Simulation summary

At the PBEsol level, Ti2GaAl in Pmmm shows a lattice constant a of 2.799 Å, a lattice constant b of 3.976 Å, a lattice constant c of 5.538 Å, a density of 5.185 g/cm³, a mean distance to the nearest neighbour of 2.760 Å and a shortest distance between two atoms of 2.751 Å.

According to r2SCAN, AlB2-type yttrium disilicide has a lattice constant a of 4.063 Å and a lattice constant c of 4.001 Å. When it is measured, a = 3.83, c = 4.14 Å (diffraction).

According to PBE+D3(BJ), As replacing Se in ZrSeTe in P-3m1 (substituted fraction x = 1/8) has a lattice constant a of 3.810 Å, a lattice constant c of 12.56 Å, a mean distance from the doped site to its 3 nearest neighbours of 2.638 Å and a change in volume per atom of -0.609 %.

According to PBE, a (110) thin film of molybdenum (Mo) (around 9 Å in thickness) has a lattice constant a of 3.163 Å, a lattice constant b of 4.473 Å, a mean distance to the nearest neighbour of 2.661 Å and a height between the outermost atoms of 6.528 Å.